Computed values

Experimentally, CsVBr3 (P63/mmc) has a = 7.57, c = 6.32 Å (diffraction). hexagonal CsVBr<sub>3</sub> (#194) (AFM stacking of FM (0001) layers) was studied in DFT-PBEsol, where its lattice constant a equals 7.518 Å, its lattice constant c equals 6.080 Å, its density equals 4.726 g/cm³ and its mean distance to the nearest neighbour equals 2.819 Å.
ScGaO3 (R3c) was studied in DFT-PBE, where its volume equals 10.9 Å³/atom.
When unstrained GaSb (zincblende, F-43m) is measured, the bulk modulus is 56.9 GPa (elastic constants). Within DFT-PBE, GaSb (lattice parameters set to InSb values) is found to have a bulk modulus of 14 GPa.
half-Heusler HfNiSi (under uniaxial strain of +2.25% in the [001] direction, other dimensions fixed) was studied in PET-OMat-S (machine-learned potential), where its energy relative to the unstrained cell equals 6.997 meV/atom and its uniaxial stress, positive in tension equals 6.008 GPa.
Ba4Hf2ZrTiO12 (I4mm) (-0.5% uniaxial strain along [100]) was studied in DFT-PBE, where its energy relative to the unstrained cell equals 0.316 meV/atom and its uniaxial stress, positive in tension equals -1.274 GPa.
Within DFT (LDA), monoclinic MgPb<sub>4</sub>Se<sub>3</sub>Te<sub>2</sub> (#8) (sheared by +1.5% between the [100] and [010] axes) is found to have a calculated smallest direct gap of 0.867 eV.
Within DFT-PBE, Ti4CN (I-4m2) (+1% uniaxial strain along [100]) is found to have a calculated band gap of 0.00 eV.
Within optB88-vdW, monoclinic Te (#12) (remark: doubtful: the k-mesh, or the interpolation on it, may be too coarse) is found to have a density of states within about 0.2 eV of the Fermi level of 0.417 states/eV per atom and a mean Fermi velocity of 6.938 10⁵ m/s.
Within GFN1-xTB (tight binding), Mo3ReS6Se2 (P3m1) (remark: doubtful: it relaxed to a cell whose proportions differ from the given one's by over 8%) is found to have a volume of 18.2 Å³/atom.
rhombohedral In<sub>2</sub>GaAl<sub>2</sub>P<sub>5</sub> (#160) (+2.4% uniaxial strain parallel to [1-100]) was studied in DFT-HSE06, where its calculated smallest direct gap equals 1.821 eV.
Within DFT-PBE, tetragonal ScNbO<sub>4</sub> (#115) (remark: doubtful) is found to have a mean electron mass of 0.64 m_e.
Within r2SCAN+D3(BJ), monoclinic In<sub>5</sub>Ga<sub>3</sub>Se<sub>5</sub>S<sub>3</sub> (#6) (+3% equibiaxial strain in (001), other strain components zero) is found to have a calculated smallest direct gap of 0.660 eV.